Simulation summary

When orthorhombic H5NCl2 (Imm2, no. 44) is calculated with rev-vdW-DF2, the volume is 14 Å³/atom.
When orthorhombic La4SiSbS2 (Imma, no. 74) is calculated with r²SCAN, the density of states within about 0.4 eV of the Fermi level is 0.368 states/eV per atom.
We ran r²SCAN on cubic Rb2LiInH6 (Fm-3m, no. 225) (remark: without LO-TO splitting) and found that its highest zone-center phonon frequency is 1360 cm-1.
When chalcopyrite CdSnAs2 (I-42d) is calculated with PET-MAD-S 1.6 (machine-learned potential), the shear modulus (Hill average) is 21.89 GPa, the Young's modulus (Hill average) is 57.83 GPa, the elastic constant C11 is 71.94 GPa, the elastic constant C12 is 45.45 GPa, the elastic constant C13 is 44.88 GPa and the elastic constant C33 is 70.28 GPa. Experimentally, it has a Young's modulus of 75 GPa.
When triclinic C40H60N2O6 (P-1, no. 2) (at 1 GPa) is calculated with rVV10, the lowest optical phonon at the zone centre (negative if imaginary) is 50.01 cm⁻¹.
We ran r²SCAN+rVV10 on trigonal W2MoVTe8 (P3m1, no. 156) (+1.5% biaxial strain in the (0001) plane, other dimensions held) and found that its largest spin moment on one atom is 1.262 μB, its energy relative to the unstrained cell is 5.282 meV/atom and its mean in-plane stress, positive in tension is 2.152 GPa.
When tetragonal Sr2Rh2GeSi (P4mm, no. 99) is calculated with LDA, the density of states within about 0.2 eV of the Fermi level is 0.529 states/eV per atom.
When AlGaN2 (P3m1) is calculated with PET-OMAD-S (machine-learned potential), the volume is 11 Å³/atom.
When Pb5GeO8 (P-1) is calculated with rev-vdW-DF2, the onset of strong absorption (10 per μm) is 2.355 eV, the reflectance at 589 nm is 26.95 %, the refractive index at 589 nm is 3.159, the extinction coefficient at 589 nm is 0.035, the refractive index at 193 nm is 1.704 and the extinction coefficient at 193 nm is 1.461.
We ran HSE06+D3 on monoclinic AuCl3 (P2_1/c, no. 14) (at 1.5 GPa) and found that its volume is 25 Å³/atom. When AuCl3 (P21/c) at ambient pressure is measured, the volume is 26.81 Å³/atom (diffraction).
When orthorhombic Pb3CdSe4 (Amm2, no. 38) (at 1 GPa) is calculated with M08-SO, the calculated smallest direct gap is 2.893 eV and the median energy of the optical transitions is 5.239 eV.
When tetragonal Ba5SrLa2Sn8 (I4/mmm, no. 139) is calculated with PET-MAD-S 1.6 (machine-learned potential), the formation energy is -0.8 eV/atom.
We ran PBEsol+SOC on cubic TaNi (Pm-3m, no. 221) and found that its density of states within about 0.2 eV of the Fermi level is 1.339 states/eV per atom.
We ran r²SCAN on tetragonal Pb4SSe2Te (P4/mmm, no. 123) and found that its bulk modulus is 49 GPa.
We ran SevenNet-0 (machine-learned potential) on orthorhombic CaZn2O3 (Immm, no. 71) and found that its bulk modulus is 123 GPa.
When monoclinic C5H5NO3S (P2_1/c, no. 14) (at 4 GPa) is calculated with DD-RSH-CAM, the calculated smallest direct gap is 5.603 eV.
When tetragonal Sc2Cu9Ga (P4/mmm, no. 123) is calculated with r²SCAN, the elastic constant C33 is 144.9 GPa, the elastic constant C44 is 76.29 GPa, the Poisson's ratio (Hill average) is 0.339, the longitudinal speed of sound in a polycrystal is 4.943 km/s, the transverse speed of sound in a polycrystal is 2.442 km/s and the elastic Debye temperature is 343.0 K.
We ran LDA on rhombohedral HfZrV2N4 (R3m, no. 160) and found that its density of states within about 0.2 eV of the Fermi level is 0.609 states/eV per atom.
When BeHg3Te4 (P-4m2) is calculated with B3LYP, the calculated smallest direct gap is 0.807 eV.
We ran G0W0+BSE on Zn3Al3Si2TaO14 (P321) and found that its refractive index at 589 nm with excitons is 1.879.
When triclinic FeCo3Pd (P-1, no. 2) (P-1 order with 75% unlike pairs) is calculated with HSE12, the density of states within about 0.4 eV of the Fermi level is 0.255 states/eV per atom, the spin polarisation near the Fermi level is -25.50 % and the largest spin moment on one atom is 3.337 μB.
We ran rVV10 on triclinic C22H18O2 (P-1, no. 2) (at 3 GPa) (remark: doubtful: the result may have an error that comes from the set-up or the analysis) and found that its longest distance from C to its first shell of neighbours is 1.517 Å.
We ran HSE06+D3(BJ) on C2H6Cd (P21/c) (remark: doubtful) and found that its hole mass (harmonic mean over directions) is 1.787 m_e.
We ran HSE on Rb2CuCrCl6 (P-3m1) (spins 120° spiral) and found that its net magnetic moment is 0.0 μB/atom.